Computed values

Q: What does r2SCAN give for Sc$_{2}$ReSi$_{2}$ (space group P4/mbm)?
A: The mean energy for a set of vacant lattice sites is 2.89 eV.

Q: What does HSE06 give for RbCdF$_{3}$ (space group I4/mcm)?
A: The theoretical E$_{g}$ is 5.28 eV.

Q: What does r2SCAN give for a (001) slab of SrNi$_{7}$Al$_{8}$ (space group P4/mmm) (no spin)?
A: The work function is 2.13 eV.

Task: estimate the HSE06 result for LaSn$_{2}$Se$_{2}$I$_{3}$ (space group Cmcm).
Answer: theoretical smallest valence-to-conduction band separation at the same k-point 2.05 eV

Q: What does r2SCAN+rVV10 give for SmTlSi (space group Cmcm)?
A: The E$_{f}$ is -0.55 eV per atom.

Q: What does HSE06 give for K$_{2}$ZrO$_{2}$(O$_{2}$) (space group Pbcn)?
A: The theoretical smallest valence-to-conduction band separation at the same k-point is 5.57 eV.

Q: What does the study of doping limits (r2SCAN+rVV10, against HSE06's band edges) give for ordered In$_{0.25}$Ga$_{0.75}$Te (space group P2/m)?
A: The E$_{F}$ − E$_{V}$ at the p-type doping limit is -0.41 eV.

Q: What does derived from r2SCAN, and from the RPA on the lowest face (on RPBE's orbitals, with r2SCAN's relaxation) give for Ba$_{3}$Y$_{2}$O$_{5}$F$_{2}$ (space group I4/mmm)?
A: The RPA Griffith toughness is 0.3 MPa √m.

Q: What does r2SCAN give for CsPd4Ge2Si (space group P4/mmm)?
A: The surface energy weighted by Wulff facet area fractions is 0.53 J m-2, the dominant facet family's share of the equilibrium crystal shape (ECS) area is 49 %, the flatness of the equilibrium crystal habit is 2.2, the elongation of the equilibrium crystal habit is 1, the sphericity Ψ of the equilibrium particle shape is 0.83 and the formation energy of a 5 nm nanoparticle is -0.318 eV per atom.

Task: estimate the PBEsol result for Lu$_{3}$Au$_{3}$Sb$_{4}$ (space group I$\bar{4}$3d).
Answer: compression modulus 93 GPa

Q: What does HSE06 give for Ca$_{7}$Mn$_{16}$ZnAs$_{16}$ (space group Cm)?
A: The theoretical E$_{g}$ is 0.71 eV.

Task: estimate the r2SCAN result for CsCl-type ScRh.
Answer: E$_{f}$ -1.08 eV per atom
When ScRh (Pm-3m) is measured, the formation enthalpy is -189 kJ/mol.

Q: What does r2SCAN+U give for a (0001) slab of YFeSb$_{2}$O$_{6}$ (space group P$\bar{3}$1c)?
A: The specific surface energy is 0.03 J m-2.

Task: estimate the r2SCAN result for a (001) slab of B27 TiSi.
Answer: specific surface energy 2.00 J m-2

Task: estimate the r2SCAN+rVV10 result for Ta$_{4}$MoS$_{2}$ (space group I4/mmm).
Answer: E$_{f}$ -0.62 eV per atom

Task: estimate the r2SCANh result for TlAg$_{31}$S$_{16}$ (space group Imm2).
Answer: E$_{f}$ -0.15 eV per atom

Task: estimate the the study of doping limits (r2SCAN+rVV10, against HSE06's band edges) result for CsRbIn2Te4 (space group P4/nbm).
Answer: E$_{F}$ − E$_{V}$ at the p-type doping limit -0.42 eV and n-type dopability limit below the conduction-band minimum (CBM) -0.29 eV

Task: estimate the vdW-DF3-opt2 result for InGa$_{2}$Se$_{3}$ (space group P$\bar{3}$1m).
Answer: V/N 26.6 Å³ per atom

Q: What does r2SCAN give for a (110) slab of Y$_{5}$Os$_{4}$Ge$_{10}$ (space group P4/mbm)?
A: The specific surface energy is 1.33 J m-2.

Task: estimate the r2SCAN result for Ba2WO2N2 (space group Pnma).
Answer: mass density 6.51 g/cc and cohesion energy 5.87 eV per atom

Q: What does HSE06 give for KMg$_{4}$P$_{3}$ (space group P4/mmm)?
A: The theoretical smallest valence-to-conduction band separation at the same k-point is 2.21 eV.

Q: What does r2SCAN+rVV10 give for GaAl$_{2}$As$_{3}$ (space group Cc)?
A: The theoretical smallest valence-to-conduction band separation at the same k-point is 2.06 eV.

Task: estimate the r2SCAN result for double perovskite La$_{2}$CuRhO$_{6}$.
Answer: E$_{f}$ -2.33 eV per atom

Q: What does HSE06 give for Bi$_{3}$NbO$_{7}$ (space group C222$_{1}$)?
A: The theoretical E$_{g}$ is 3.09 eV.

Q: What does r2SCAN give for FeGa$_{4}$ (space group P4/mmm)?
A: The max. atomic moment is 1.99 μ_B, the saturation magnetization is 0.00 T, the Fermi-level spin polarization magnitude is 0.00 % and the energy of the lowest non-ferromagnetic order relative to the ferromagnetic state is -105 meV per magnetic atom.

Task: estimate the HSE06 result for Nd8BiO4(AsO4)7 (space group P1).
Answer: V/N 13.6 Å³ per atom

Q: What does r2SCAN give for a (111) slab of TaW$_{3}$B$_{4}$ (space group Pmm2)?
A: The specific surface energy is 2.57 J m-2.

Q: What does r2SCANh give for PdIn7V7O28(SO4) (space group P1)?
A: The mass density is 4.68 g/cc and the energy above the lowest-energy combination of other phases is 32 meV/atom.

Q: What does r2SCAN give for a (01$\bar{1}$5) slab of Ti$_{2}$Mo$_{4}$CoAl (space group R$\bar{3}$m)?
A: The specific surface energy is 2.65 J m-2.

Task: estimate the r2SCAN result for Hf$_{2}$Ta$_{3}$Si$_{4}$ (space group Pnma).
Answer: elastic shear modulus 116 GPa and elastic modulus 290 GPa

Q: What does derived from HSE06, and from the study of self-trapping (r2SCAN+rVV10, with the carrier's self-interaction removed), with any spin-orbit correction give for CsRb(SH)(SeH) (space group P2$_{1}$/m)?
A: The theoretical energy gap, corrected for any spin-orbit coupling, minus the depth of the self-trapped hole (STH) state measured from the VBM is 1.57 eV.

Task: estimate the HSE06 result for GaGe$_{2}$Sb (space group I$\bar{4}$2d).
Answer: theoretical E$_{g}$ 0.41 eV